LiAsBr4 (C2/m, monoclinic) | MACE-MPA-0+D3(BJ) (machine-learned potential) (remark: without LO-TO splitting) | highest optical phonon frequency at Γ 296 cm^-1
eta carbide (Fe2C), ε_biax = -1.5% in the (100) plane | SevenNet-l3i5 (machine-learned potential) | average volume per atom 9 Å³ per atom
2H-WSe2 (P63/mmc), +1.2% biaxial strain in the (0001) plane | vdW-DF-C09 | energy relative to the unstrained structure 3.963 meV atom⁻¹ | average of the two in-plane principal stresses (tension taken as positive) 2.615 GPa
wurtzite zinc selenide | RPBE+U | average volume per atom 24 Å³ per atom; vs experiment: volume 22.39 Å³/atom (diffraction)
calcium chloride (R-3m, rhombohedral) | PBE+D3(BJ) | density 2.261 g/cm3 | average distance from each atom to its closest neighbor 2.747 Å | a-axis length 4.114 Å | lattice constant c 16.68 Å | average Ca-site bond length (6 nearest neighbors) 2.747 Å; vs experiment: CaCl2 (hydrophilite, Pnnm): density 2.15 g/cm³
Ba2ZrTiO6 (P4/mmm, tetragonal) | DFT (PBEsol) | ΔEf -3.3 eV per atom
scandium fluoride (Fm-3m, cubic) | DFT (PBE) | average volume per atom 10 Å³ per atom; vs experiment: ScF3 (Pm-3m): volume 16.15 Å³/atom (300 K, diffraction)
wurtzite cadmium telluride (P6_3mc, hexagonal) | r2SCAN meta-GGA | conduction-band effective mass 0.09 m0; vs experiment: CdTe (F-43m): electron mass 0.0963 m_e
hexagonal InGaO3, +3% uniaxial deformation along [0001] | DFT (PBE) | average volume per atom 12 Å³ per atom; vs experiment: unstrained InGaO3 (P63/mmc): volume 11.42 Å³/atom (diffraction)
hafnium titanate (Cm, monoclinic) | r2SCAN meta-GGA | calculated bandgap 3.5 eV; vs experiment: HfTiO4 (orthorhombic, Pbcn): optical gap 3.42 eV (film, as deposited, indirect allowed transition, XPS Hf:Ti 0.48:0.52, optical absorption)
WMoS2Te2 (P3m1, trigonal) | PBE0@PBE | calculated bandgap 1.1 eV
Mg4ZnCdO6 (Pm, monoclinic), ε_biax = -1% in the (001) plane | r2SCAN meta-GGA | longest Mg bond length in the first coordination shell 2.181 Å | strain perpendicular to the (001) plane 0.560 %
SbGa4As5 (Cm, monoclinic) | GFN1-xTB (tight binding) | Hill-averaged shear modulus GH 26.58 GPa | Young's modulus E in the Hill approximation 69.86 GPa | Poisson's ratio (Hill) 0.314 | polycrystalline longitudinal sound velocity 4.250 km s⁻¹ | polycrystalline transverse sound velocity 2.212 km s⁻¹ | θD from the mean sound velocity 256.6 K
HfWO4 (Cmmm, orthorhombic) | MACE-MPA-0 (machine-learned potential) (remark: doubtful: it relaxed to a cell whose proportions differ from the given one's by over 8%) | average volume per atom 13 Å³ per atom
CdZrCSe (P3m1) | DFT (PBEsol) | ΔEf 0.1 eV per atom
Pb5Se2Te3 (C2/m, monoclinic), ε_biax = -1% in the (001) plane | DFT-LDA | average volume per atom 30 Å³ per atom